Compound & Space group & System & Functional & Remark & Result & expt. \\
\hline
Ba2MnTeO6 & Fm-3m & - & r2SCAN+rVV10 & not the ground state & maximum local spin moment 4.377 μ_B & ordered moment 4.34 μB (for Mn, 2.1 K, neutron powder diffraction) \\
monoclinic Hg$_{2}$Mn$_{2}$S$_{3}$Te & Pm & - & r2SCAN & - & maximum local spin moment 4.256 μ_B & - \\
tetragonal NaMnSb & P4/nmm & uniaxial strain ε = -1.5% along [100] & r2SCAN+rVV10 & - & maximum local spin moment 4.447 μ_B & unstrained NaMnSb (P4/nmm): ordered moment 4.08 μB (for Mn, at 24 K, by neutron diffraction) \\
cubic Fe$_{3}$PdO & Pm$\bar{3}$m & - & HSE12 & - & maximum local spin moment 3.423 μ_B & - \\
triclinic MoWF$_{10}$ & P$\bar{1}$ & - & HISS & - & maximum local spin moment 0.687 μ_B & - \\
NiPtF6 & R-3 & +1.5% biaxial strain in the (10-10) plane, other dimensions held & PBEsol+U & - & maximum local spin moment 1.798 μ_B & - \\
tetragonal LiNiBr$_{4}$ & I$\bar{4}$ & - & HSE06 & - & maximum local spin moment 1.822 μ_B & - \\
SrVF6 & R-3m & +2% biaxial strain in the (11-20) plane, other dimensions held & LDA+U & - & maximum local spin moment 0.941 μ_B & - \\
triclinic FrRuCl$_{2}$F$_{4}$ & P$\bar{1}$ & - & HSE06 & not the ground state & maximum local spin moment 1.850 μ_B & - \\
triclinic CuMn$_{2}$As$_{2}$O$_{8}$ & P$\bar{1}$ & at the lattice parameters of CuZn$_{2}$As$_{2}$O$_{8}$ & TPSSh & - & maximum local spin moment 4.547 μ_B & - \\
MnO & P63mc & on the lattice of CdO & TPSS & - & maximum local spin moment 4.530 μ_B & unstrained MnO (Fm-3m): ordered moment 4.58 μB (for Mn) \\
rhombohedral FeSnF$_{6}$ & R$\bar{3}$ & - & r2SCAN & - & maximum local spin moment 3.627 μ_B & - \\
rhombohedral LiOsF$_{6}$ & R$\bar{3}$ & - & LDA & doubtful: it relaxed to a cell whose proportions differ from the given one's by over 8% & maximum local spin moment 1.973 μ_B & - \\
stannite CuMn$_{2}$InSe$_{4}$ & - & -0.75% equibiaxial strain in (001) & AM05 & - & maximum local spin moment 4.127 μ_B & - \\
rhombohedral BiCrO$_{3}$ (bismuth chromite) & R$\bar{3}$c & - & PBEsol+SOC & not the ground state & maximum local spin moment 2.690 μ_B; maximum absolute local orbital moment 0.044 μ_B & BiCrO3 (C2/c): ordered moment 2.55 μB (for Cr, by neutron diffraction) \\
monoclinic YVOSe$_{2}$ & C2/m & - & HSE06 & - & maximum local spin moment 1.921 μ_B & - \\
CaFeOTe & P21/m & on the lattice of CaFeOSe & PBEsol & doubtful: differences from other cells or methods may come from unequal k-meshes, smearings or other settings & maximum local spin moment 2.823 μ_B & - \\
cubic BaSrCrTaO$_{6}$ & F$\bar{4}$3m & under an applied pressure of 6 GPa & HSE12 & not the ground state & maximum local spin moment 2.567 μ_B & - \\
rhombohedral Mn$_{2}$Pb$_{3}$Se$_{2}$Te$_{3}$ & R3m & - & PBEsol & not the ground state & maximum local spin moment 4.408 μ_B & - \\
R-phase bismuth ferrite & - & (10$\bar{1}$0) in-plane biaxial strain of +2%, no out-of-plane cell relaxation & AM05 & - & maximum local spin moment 3.678 μ_B & unstrained BiFeO3 (R3c): ordered moment 3.8 μB (for Fe, approximate) \\
trigonal SrFe$_{2}$O$_{6}$ & P$\bar{3}$1m & - & HSE06 & not the ground state & maximum local spin moment 2.768 μ_B & - \\
rhombohedral RbCrS$_{2}$ & R3m & +1% equibiaxial strain in (10$\bar{1}$0) & HSE06 & - & maximum local spin moment 3.058 μ_B; strain energy per atom 1.666 meV/atom; average in-plane normal stress (+ tensile, − compressive) 1.214 GPa & - \\
monoclinic Cu$_{2}$CoCrO$_{4}$ & C2/m & - & PBEsol+U & - & maximum local spin moment 2.957 μ_B & - \\
orthorhombic MnNiO$_{2}$ & Cmmm & under an applied pressure of 4 GPa & HSE06 & - & maximum local spin moment 4.404 μ_B & - \\
orthorhombic GeCu$_{2}$O$_{4}$ & Fddd & -1% equibiaxial strain in (110) & PBEsol & doubtful: it relaxed to a cell whose proportions differ from the given one's by over 8% & maximum local spin moment 0.567 μ_B; strain energy per atom 0.986 meV/atom; average in-plane normal stress (+ tensile, − compressive) -1.441 GPa & unstrained GeCu2O4 (I41/amd): ordered moment 0.89 μB (for Cu, 2 K, neutron powder diffraction) \\
rhombohedral NaRuO$_{3}$ & R$\bar{3}$c & - & HSE06 & - & maximum local spin moment 1.645 μ_B & - \\
V2TiS5Te & P3m1 & - & HISS & - & maximum local spin moment 1.431 μ_B & - \\
tetragonal MnCoSe$_{2}$ & P$\bar{4}$m2 & - & HSE06 & doubtful & maximum local spin moment 4.093 μ_B & - \\
rhombohedral NaEuS$_{2}$ & R$\bar{3}$m & - & HSE12s & - & maximum local spin moment 5.941 μ_B & - \\
cubic BaSrIrNiO$_{6}$ & F$\bar{4}$3m & - & PBEsol & - & maximum local spin moment 1.694 μ_B & - \\
FeAuF6 & R-3 & +0.8% biaxial strain in the (10-10) plane & HSE06 & - & maximum local spin moment 4.188 μ_B; strain energy per atom 0.360 meV/atom; average in-plane normal stress (+ tensile, − compressive) 0.508 GPa & - \\
NaMoCl6 & R-3 & +1% uniaxial strain along [0001] & sX-LDA & - & maximum local spin moment 1.017 μ_B & - \\